First-principles data

Within PET-OMat-S (machine-learned potential), Al₂In₅N₅Sb₂ (#160) is found to have a stiffness matrix element C11 of 107.7 GPa, a stiffness matrix element C12 of 53.06 GPa, a stiffness matrix element C13 of 28.60 GPa, a stiffness matrix element C33 of 73.09 GPa and a stiffness matrix element C44 of -15.41 GPa.
MgO (Fm-3m) was studied in rigid-ion Morse (force field), where its mean atomic volume equals 10 Å³/atom. Experiment gives it a volume of 9.35 Å³/atom (300 K, diffraction).
InBi₈LiTe₁₄ (#10) (-4.5% axial strain in the [010] direction) was studied in PET-OMat-S+D3(BJ) (machine-learned potential), where its strain energy per atom equals 8.779 meV/atom and its tension-positive uniaxial stress equals -1.980 GPa.
TaHfC₂ (#123) was studied in DFT (PBE), where its density of states within about 0.2 eV of the Fermi energy equals 0.270 states/eV per atom, its mean Fermi speed equals 7.939 10⁵ m/s, its polycrystalline shear modulus in the Voigt-Reuss-Hill approximation equals 203.4 GPa, its Hill-averaged Young's modulus equals 490.9 GPa, its stiffness matrix element C11 equals 535.2 GPa and its stiffness matrix element C12 equals 176.1 GPa. Measurements on TaHfC2 (alloy, Fm-3m) find a Young's modulus of 559.3 GPa.
MoTaSe₄ (#59) (+1.5% biaxial strain parallel to (010)) was studied in PBE+D3(BJ) (remark: doubtful), where its density of states within about 0.4 eV of the Fermi energy equals 0.475 states/eV per atom.
Within DFT (PBEsol), low quartz (silica) (+2.4% biaxial strain parallel to (0001)) is found to have a cell parameter a of 5.078 Å, a cell length c of 5.435 Å, a density of 2.466 g/cm³, an average nearest-neighbor distance ⟨d_NN⟩ of 1.622 Å, a shortest center-to-vertex distance in the O coordination polyhedron of 1.622 Å and a maximum distance from O to its first-shell neighbors of 1.624 Å. Experiment gives unstrained SiO2 (α quartz, P3121) a = 4.9, c = 5.39 Å (298 K). Experiment gives unstrained SiO2 (β-quartz (low-temperature form, trigonal), P3121) a density of 2.65 g/cm³ (293 K).
Within DFT (PBE), bcc iron (#229) is found to have a bulk modulus of 183 GPa. In experiments on Fe (Im-3m), the bulk modulus is 168 GPa (293 K).
Zn₃BeMg₂Te₆ (#156) was studied in PET-MAD-S 1.6 (machine-learned potential), where its E_f equals -0.7 eV per atom.
Within DFT (PBEsol), CdMnTe2 (Cm) (+0.75% biaxial strain in the (001) plane) is found to have a mean atomic volume of 32 Å³/atom.
Within DFT (PBEsol), GdLaB₁₂ (#225) (-1% axial strain in the [110] direction) is found to have a total magnetic moment per atom of 0.5 μ_B/atom.
Ti₃Sr₂BaO₉ (#123) was studied in MACE-MPA-0+D3(BJ) (machine-learned potential), where its mean atomic volume equals 12 Å³/atom.
Within r2SCAN meta-GGA, CoIrRu₂ (#156) (+1% biaxial strain parallel to (0001)) is found to have a density of states within about 0.4 eV of the Fermi energy of 0.926 states/eV per atom, a spin polarization P close to the Fermi level of -14.33 % and a largest local magnetic moment (spin contribution) of 2.113 Bohr magnetons.
Within r2SCAN+rVV10, carbon (C) (#166) (R3̄m (form 1) before relaxation) (remark: doubtful: it includes the strain energy of another functional's geometry) is found to have a relative energy vs. the P63/mmc polymorph of 5.81 meV/atom.
Within DFT-LDA, delta′-NbN (P63/mmc) is found to have a mean atomic volume of 10 Å³/atom. When NbN (P63/mmc) is measured, the volume is 10.55 Å³/atom (diffraction).
lanthanum bismuthide (LaBi) (#225) was studied in DFT (PBEsol), where its mean atomic volume equals 35 Å³/atom.
SnHfO₄ (#65) was studied in DFT (PBEsol) (remark: without LO-TO splitting), where its ω_max(Γ) equals 762 1/cm.
Cu₁₁Ag₃Ir₂ (#156) was studied in vdW-DF, where its density of states within about 0.4 eV of the Fermi energy equals 0.423 states/eV per atom.
MoZrN₂ (#187) was studied in DFT (PBEsol), where its mean atomic volume equals 11 Å³/atom.
Within HSE06@PBE, SnSi₄C₅ (#156) (-0.75% biaxial strain parallel to (0001)) is found to have a computed bandgap of 1.6 eV.
tetradymite-type Sb₂SeTe₂ (+1% biaxial strain parallel to (0001)) was studied in DFT-LDA, where its strain energy per atom equals 1.398 meV/atom and its mean in-plane normal stress in the tension-positive convention equals 0.780 GPa.
Na₄H₃F (#123) (+2.25% [110]/[001] shear strain) was studied in BLYP+D3(BJ), where its computed bandgap equals 4.5 eV.
CdMg₃O₄ (#10) was studied in SevenNet-0 (machine-learned potential), where its E_f equals -2.2 eV per atom.
Within CHGNet 0.3.0 (machine-learned potential), GaInSb₂ (#156) (+2% biaxial strain parallel to (0001)) is found to have a mean atomic volume of 34 Å³/atom.
zinc-blende aluminum antimonide was studied in PBEsol+D3(BJ), where its mean atomic volume equals 28 Å³/atom. As measured, it has a volume of 28.86 Å³/atom (diffraction).
Within DFT (PBEsol), Nb₂ZnCdS₇ (#5) (-1.5% biaxial strain parallel to (001)) is found to have a mean atomic volume of 23 Å³/atom.
Cu₃Pt (#221) was studied in DFT (PBE), where its mean atomic volume equals 13 Å³/atom.
Within HSE06@PBE, SnSiC₂ (#186) is found to have a computed min. direct gap of 3.391 eV.
Within PET-OMAD-S (machine-learned potential), Al₂LaN₃ (#164) is found to have a bulk modulus of 177 GPa.
Al₂SeS (#160) was studied in PBE+D3(BJ), where its orientationally averaged effective hole mass (harmonic average) equals 0.513 mₑ.
Within AM05, Al₂In₃BAs₆ (#8) is found to have a mean atomic volume of 24 Å³/atom.
Within r2SCAN meta-GGA, MnCdSe₂ (#8) is found to have a largest local magnetic moment (spin contribution) of 4.227 Bohr magnetons.
211 MAX phase AlZr₂C was studied in PET-OMAD-S (machine-learned potential), where its E_f equals -0.7 eV per atom.